Zn2SnAs3(010) surface (#9), 6.1 Å thick / hybrid DFT (HSE06) / calculated bandgap 0.00 eV
NbCoP(10-10) surface (#189), 15.6 Å thick / HISS / calculated bandgap 0.00 eV
Ni3Ge2(0001) surface (#166), 6.1 Å thick / hybrid DFT (HSE06) / calculated bandgap 0.00 eV
Heusler ScNi2Ga(110) surface, 6.3 Å thick / BEEF-vdW / calculated bandgap 0.00 eV
BaCaPb (#129) / DFT (r2SCAN) / calculated bandgap 0.46 eV
Sb2Te5 (#12), 2D sheet, 1L / optB86b-vdW / calculated bandgap 0.87 eV
ordered Cd0.25Hg0.75Se (#31) / hybrid DFT (HSE06) / calculated bandgap 0.29 eV
EuPtGe(001) surface (#198), 9.7 Å thick / HISS / calculated bandgap 0.00 eV; vs experiment: bulk EuPtGe (P213): band gap 0 eV (metallic, no gap)
Ba4CuAu2 (C2/m) / HISS / calculated bandgap 0.00 eV
VTc(110) surface (#221), 4.2 Å thick / DFT (r2SCAN) / calculated bandgap 0.00 eV
body-centered cubic vanadium(111) surface, 3.4 Å thick / hybrid DFT (HSE06) / calculated bandgap 0.00 eV; vs experiment: bulk V (Im-3m): band gap 0 eV (a metal, no gap)
InAlGaP3 (#8) / hybrid DFT (HSE06) / calculated bandgap 1.21 eV
ordered Sn0.5Ge0.5Bi2Te4 (#10), 2D sheet, 1L / hybrid DFT (HSE06) / calculated bandgap 1.02 eV
TaNb2Mo2Si10(010) surface (#69), 8.0 Å thick / DFT (r2SCAN) / calculated bandgap 0.00 eV
YSc2Cu, (110) film, about 8 Å thick (on the ordered crystal's own axes), with Hf for the outermost Sc / MS0 / calculated bandgap 0.00 eV
Ba2SnTe3 (P-3m1), (11-20) surface, 11.9 Å film / hybrid DFT (HSE06) / calculated bandgap 1.51 eV
magnesium acetylide (MgC2) (#12) / HSE12s / calculated bandgap 3.70 eV
CrFePd3Pt3 (#38) / DFT (PBEsol) / calculated bandgap 0.00 eV
MoIr, (110) film, about 10 Å thick ({100} on the underlying cubic axes) / hybrid DFT (HSE06) / calculated bandgap 0.00 eV
Co2Pt, thin (110)-oriented layer, film thickness ~7 Å, {100}-oriented with respect to the parent cubic axes, Fe in place of the outermost Co / hybrid DFT (HSE06) / calculated bandgap 0.00 eV
Ni4Cu3Zn (I4/mmm), (100) surface, 7.9 Å film / DFT (r2SCAN) / calculated bandgap 0.00 eV
Mn5FeCo6 (Cmmm), (010) surface, 17.9 Å film / HISS / calculated bandgap 0.00 eV
Te2Se (#186), 2D sheet, 4 ML / rVV10 / calculated bandgap 0.00 eV
K4InCl5 (#87) / HSE12s / calculated bandgap 4.03 eV
beryllium oxide (BeO) (#176), (0001) facet, 8.3 Å thick / hybrid DFT (HSE06) / calculated bandgap 7.47 eV; vs experiment: bulk BeO (P63mc): band gap 10.6 eV
laurionite-type SrHOI / HSE12+SOC / calculated bandgap 4.99 eV
Y5P4S, (100) film, about 9 Å thick ({310} on the underlying cubic axes), with La for the outermost Y / hybrid DFT (HSE06) / calculated bandgap 0.00 eV
BeZnSnGeP4 (#82) / HSE12s / calculated bandgap 1.75 eV
Fr2RbSb(0001) surface (#194), 6.0 Å thick / hybrid DFT (HSE06) / calculated bandgap 0.54 eV
Pb5S2I6 (#12), 2D sheet, 2 ML / HSE12s / calculated bandgap 2.50 eV; vs experiment: bulk Pb5S2I6 (C2/m): band gap 1.73 eV (diffuse reflectance)
ordered Sn0.75Ge0.25Se (#36) / GW (G₀W₀@HSE06) / calculated bandgap 1.17 eV
Y5Ag(101) surface (#123), 13.6 Å thick / HISS / calculated bandgap 0.00 eV